DFT results

Formula & Symmetry & Case & measured & Theory & Result \\
\hline
zincblende InP & - & - & C44 46 GPa, Poisson's ratio 0.37 (zincblende, single crystal, 300 K, stress and strain within (111) plane, derived from measured elastic constants, ultrasound velocity), Knoop hardness 535 kgf/mm² (sphalerite, H15 load), longitudinal speed of sound 5.13 km/s, transverse speed of sound 3.1 km/s (zincblende, 300 K), Debye temperature 420 K (cubic, 300 K) & DFT (PBEsol) & C44 42.70 GPa; νH 0.293; Vickers hardness HV from an empirical formula 4.837 GPa; aggregate compressional wave velocity VP 4.791 km/s; transverse acoustic velocity vT in polycrystalline form 2.594 km/s; θD^el 293.1 K \\
cubic Li2 Pt1 Sb1 & #216 & - & - & DFT (PBEsol) & C44 62.88 GPa; νH 0.336 \\
CaCd2Sb2 & P-3m1 & - & - & DFT (PBEsol) & C44 14.94 GPa; νH 0.304; aggregate compressional wave velocity VP 3.443 km/s; transverse acoustic velocity vT in polycrystalline form 1.827 km/s; θD^el 200.3 K \\
Heusler TaNi2Ga & - & - & - & DFT (PBEsol) & C44 93.00 GPa; νH 0.401 \\
anti-La2O3-type Mg3Sb2 & - & at 3 GPa & Mg3Sb2 (P-3m1) at ambient pressure: longitudinal speed of sound 3.794 km/s (polycrystal, resonant ultrasound spectroscopy), transverse speed of sound 1.98 km/s, Debye temperature 241 K (single crystal, calorimetric, T^3 term of low-temperature heat capacity) & DFT (PBEsol) & C44 23.25 GPa; νH 0.328; aggregate compressional wave velocity VP 4.498 km/s; transverse acoustic velocity vT in polycrystalline form 2.277 km/s; θD^el 262.2 K \\
calcite-type GaBO3 & #167 & - & - & PET-OMAD-S (machine-learned potential) & C44 74.69 GPa; νH 0.275; aggregate compressional wave velocity VP 8.241 km/s; transverse acoustic velocity vT in polycrystalline form 4.591 km/s; θD^el 742.5 K \\
tetragonal Ru2 Ta1 Ti1 & #123 & - & - & PET-OMat-S (machine-learned potential) & C44 82.10 GPa; νH 0.352; aggregate compressional wave velocity VP 5.255 km/s; transverse acoustic velocity vT in polycrystalline form 2.508 km/s; θD^el 338.5 K \\
hexagonal Mo1 N2 Ti1 & #187 & - & - & PET-OMAD-S (machine-learned potential) & C44 179.4 GPa; νH 0.232; aggregate compressional wave velocity VP 8.651 km/s; transverse acoustic velocity vT in polycrystalline form 5.110 km/s; θD^el 793.1 K \\
4H-ZnS & - & - & ZnS (F-43m): Poisson's ratio 0.318 (isotropic average of measured elastic constants); ZnS (sphalerite, F-43m): longitudinal speed of sound 5.31 km/s (mean value for mineral), transverse speed of sound 2.56 km/s (mean value for mineral); ZnS (zinc blende, F-43m): Debye temperature 329 K (from elastic constants) & PET-OMAD-S (machine-learned potential) & C44 29.60 GPa; νH 0.304; aggregate compressional wave velocity VP 5.377 km/s; transverse acoustic velocity vT in polycrystalline form 2.854 km/s; θD^el 354.4 K \\
rhombohedral Cd1 Pb1 Se2 & #166 & - & - & PET-OMat-S (machine-learned potential) & C44 23.85 GPa; νH 0.321; aggregate compressional wave velocity VP 3.331 km/s; transverse acoustic velocity vT in polycrystalline form 1.710 km/s; θD^el 190.6 K \\
nitratine (NaNO3) & - & - & C44 11.97 GPa (ultrasonic), longitudinal speed of sound 5.31 km/s (298 K) & DFT (PBEsol) & C44 14.57 GPa; νH 0.292; aggregate compressional wave velocity VP 4.567 km/s; transverse acoustic velocity vT in polycrystalline form 2.475 km/s; θD^el 355.2 K \\
hexagonal B4 La1 Ru6 Y1 & #191 & - & - & PET-OMAD-S (machine-learned potential) & C44 96.77 GPa; highest Gamma-point phonon wavenumber of the calculated cell 682.9 cm⁻¹; enthalpy of mixing ΔH_mix from the P6/mmm end members YRu3B2 and LaRu3B2 14.43 meV atom⁻¹; νH 0.326; aggregate compressional wave velocity VP 5.969 km/s; transverse acoustic velocity vT in polycrystalline form 3.033 km/s \\
tetragonal ordered Hf0.5Ti0.5B & #123 & - & - & PET-OMat-S (machine-learned potential) & C44 19.48 GPa; νH 0.370; aggregate compressional wave velocity VP 5.564 km/s; transverse acoustic velocity vT in polycrystalline form 2.527 km/s; θD^el 360.9 K \\
Ru3Rh & P-6m2 & - & - & PET-OMat-S (machine-learned potential) & C44 124.6 GPa; νH 0.269; aggregate compressional wave velocity VP 6.324 km/s; transverse acoustic velocity vT in polycrystalline form 3.554 km/s; θD^el 490.4 K \\
tetragonal Ge2 Ti1 V1 & #123 & - & - & DFT (PBEsol) & C44 5.82 GPa; free-carrier plasma energy averaged over all directions 3.152 eV; Drude ħω_p (ab-plane component) 2.990 eV; c-axis Drude plasma frequency 3.453 eV; mean ρ0 × λ over crystal directions 13.23 10⁻¹⁶ Ω m²; basal-plane ρλ 14.05 10⁻¹⁶ Ω m² \\
rhombohedral Br1 K1 O3 & #160 & - & - & PET-OMat-S (machine-learned potential) & C44 7.41 GPa; νH 0.232; aggregate compressional wave velocity VP 2.833 km/s; transverse acoustic velocity vT in polycrystalline form 1.675 km/s; θD^el 207.2 K \\
tetragonal Al2 Ga1 P2 Sb1 & #119 & - & - & PET-OMat-S+D3(BJ) (machine-learned potential) & C44 45.61 GPa; νH 0.280; Vickers hardness HV from an empirical formula 5.518 GPa; aggregate compressional wave velocity VP 5.678 km/s; transverse acoustic velocity vT in polycrystalline form 3.138 km/s; θD^el 366.4 K \\
cubic Al1 Cu2 Li1 & #225 & on the lattice of LiAg2Al & - & DFT (PBEsol) & C44 44.89 GPa; νH 0.183; aggregate compressional wave velocity VP 3.850 km/s; transverse acoustic velocity vT in polycrystalline form 2.398 km/s; θD^el 317.9 K \\
hexagonal Be & #194 & at 6 GPa & Be (P63/mmc) at ambient pressure: Poisson's ratio 0.032 (polycrystal, 295 K), longitudinal speed of sound 12900 m/s, or 12.9 km/s (298 K), transverse speed of sound 8.88 km/s (isotropic); Be (hcp, P63/mmc) at ambient pressure: Debye temperature 1440 K (low-temperature value); Be (hexagonal, P63/mmc) at ambient pressure: C44 165.8 GPa (single crystal, 150 K) & PET-OMAD-S (machine-learned potential) & C44 160.2 GPa; νH 0.113; aggregate compressional wave velocity VP 12.99 km/s; transverse acoustic velocity vT in polycrystalline form 8.583 km/s; θD^el 1430 K \\
IrCuAl2 & P4/mmm & - & - & PET-OMat-S (machine-learned potential) & C44 99.73 GPa; νH 0.322; aggregate compressional wave velocity VP 5.079 km/s; transverse acoustic velocity vT in polycrystalline form 2.601 km/s; θD^el 363.9 K \\
defect chalcopyrite CdIn2Te4 & - & - & - & PET-OMAD-S (machine-learned potential) & C44 19.52 GPa; νH 0.267; aggregate compressional wave velocity VP 2.702 km/s; transverse acoustic velocity vT in polycrystalline form 1.523 km/s; θD^el 155.1 K \\
rocksalt MgS & - & at 10 GPa & - & DFT (PBEsol) & C44 60.02 GPa; νH 0.247; aggregate compressional wave velocity VP 8.458 km/s; transverse acoustic velocity vT in polycrystalline form 4.903 km/s; θD^el 647.5 K \\
fluorite-type SrCl2 & Fm-3m & - & C44 9.72 GPa, Poisson's ratio 0.327 (fluorite, 298 K, Hill average of single-crystal constants, Brillouin scattering elastic constants), longitudinal speed of sound 4.3 km/s (195 K, orientational average), transverse speed of sound 2.116 km/s (fluorite), Debye temperature 238.4 K (fluorite, 300 K, from elastic constants, Hill average from single-crystal constants) & DFT (PBEsol) & C44 10.17 GPa; νH 0.327; aggregate compressional wave velocity VP 4.274 km/s; transverse acoustic velocity vT in polycrystalline form 2.169 km/s; θD^el 239.5 K \\
cubic Al1 Mo1 Ti1 W1 & #216 & - & - & DFT (PBEsol) & C44 99.82 GPa; free-carrier plasma energy averaged over all directions 3.678 eV; mean ρ0 × λ over crystal directions 11.77 10⁻¹⁶ Ω m²; νH 0.398 \\